rMS-RPBEl predicts that NbRuIrCo (Pmmm) (+0.8% biaxial strain in the (001) plane) has a volume of 13.8 Å³/atom.

r2SCAN+SOC predicts that Hf<sub>3</sub>ZrRu<sub>4</sub>Sb<sub>4</sub> (P-43m) has a volume of 20.7 Å³/atom.

DFT (r2SCAN) gives monoclinic tungsten(VI) oxide (P2<sub>1</sub>/c) (pressure: 5 GPa) a volume of 12.1 Å³/atom. In experiments on WO3 (P21/c) at ambient pressure, the volume is 13.22 Å³/atom (diffraction).

rVV10 gives Hf<sub>2</sub>Co (I4/mcm) a volume of 18.2 Å³/atom.

DFT-PBEsol gives ordered Ga<sub>0.2</sub>Al<sub>0.8</sub>Sb (I-4m2) a volume of 29.1 Å³/atom.

vdW-DF2 predicts that TiNbRu<sub>3</sub>Ga (Amm2) (+3% uniaxial deformation along [001]) has a volume of 16.0 Å³/atom.

PET-OMAD-S (machine-learned potential) predicts that Ti<sub>3</sub>CN<sub>2</sub> (P-3m1) has a volume of 9.5 Å³/atom.

DFT (LDA) gives Y<sub>6</sub>InBiO<sub>2</sub> (Fm-3m) a volume of 20.5 Å³/atom.

DFT (r2SCAN) gives In<sub>2</sub>AlNSb<sub>2</sub> (P3m1) a volume of 26.0 Å³/atom.

DFT-PBEsol predicts that zinc-blende cadmium selenide (F-43m) (under biaxial strain of +1% in the (110) plane) has a volume of 28.5 Å³/atom. In the lab, unstrained CdSe (P63mc) shows a volume of 28.05 Å³/atom (diffraction).

DFT (r2SCAN) predicts that famatinite Cu3SbS4 (I-42m) (+2.4% biaxial strain in the (100) plane) has a volume of 19.7 Å³/atom. Measurements on unstrained Cu3SbS4 (I-42m) find a volume of 19.49 Å³/atom (diffraction).

optPBE-vdW predicts that CaPb<sub>2</sub>SnTe<sub>4</sub> (P2/m) has a volume of 34.7 Å³/atom.

PET-OMAD-S (machine-learned potential) gives AlIn<sub>2</sub>N<sub>3</sub> (Imm2) a volume of 13.6 Å³/atom.

WC predicts that Ca<sub>2</sub>MgPAs (Cmc2<sub>1</sub>) (under biaxial strain of +2.4% in the (010) plane) has a volume of 25.0 Å³/atom.

DFT (r2SCAN) predicts that Ti<sub>2</sub>TaBi (P4/mmm) has a volume of 18.8 Å³/atom.

r2SCAN+D3(BJ)-ATM+SOC predicts that In3GaP3Bi (Cm) has a volume of 26.6 Å³/atom.